{"compound": "MgAl2As2S4", "space_group": "P-3m1", "system": "temperature: 300", "method": "Boltzmann equation in PET-MAD, on a structure that the potential relaxed and DFT didn't", "mean lattice thermal conductivity at 300 K by the Boltzmann equation in a learned potential [W/(m K)]": 19.10, "lattice thermal conductivity in its best direction at 300 K by the Boltzmann equation in a learned potential [W/(m K)]": 28.44, "lattice thermal conductivity in its worst direction at 300 K by the Boltzmann equation in a learned potential [W/(m K)]": 0.44, "ratio of the best direction's lattice thermal conductivity to the worst's at 300 K by the Boltzmann equation in a learned potential": 64.98, "mean lattice thermal conductivity with one isotope of each element at 300 K by the Boltzmann equation in a learned potential [W/(m K)]": 19.26, "mean width of the phonons, as a share of their frequency, at 300 K by the Boltzmann equation in a learned potential [%]": 1.0}
{"compound": "Li2CaCeF8", "space_group": "I-4", "method": "HSE06 hybrid DFT", "computed least direct gap [eV]": 4.86}
{"compound": "BaCa2Ti2H14", "space_group": "I4/mmm", "method": "the static χ⁽²⁾, static, by perturbation theory", "largest static d for like polarisations [pm/V]": 0.00, "powder-averaged static d [pm/V]": 0.00}
{"compound": "RbSc(SeO3)2", "space_group": "P63mc", "method": "r2SCAN meta-GGA", "volume [Å³/atom]": 16.8, "measured": "volume = 16.57 Å³/atom (298 K, diffraction)"}
{"compound": "Rb2CaSnO4", "space_group": "P21/m", "method": "r2SCAN meta-GGA", "formation energy [eV/atom]": -2.07}
{"compound": "Nb2Sn", "space_group": "I4/mmm", "method": "r2SCAN meta-GGA", "mean ε2 of the transitions between bands from 800 to 2500 nm": 29.9, "mean absorption of a small sphere in water from 700 to 1350 nm [μm² per μm³]": 3.9, "mean absorption of a small sphere in water from 400 to 700 nm [μm² per μm³]": 10.7}
{"compound": "Ag3O", "space_group": "P-31m", "method": "HSE06 with spin-orbit coupling", "band gap by HSE06 with spin-orbit coupling [eV]": 0.04, "inversion energy by HSE06 (negative if inverted) [eV]": 0.58, "topological band gap by HSE06 [eV]": 0.00}
{"compound": "ZnH2", "space_group": "I-42d", "method": "r2SCAN meta-GGA", "magnetic moment [μB/atom]": 0.00}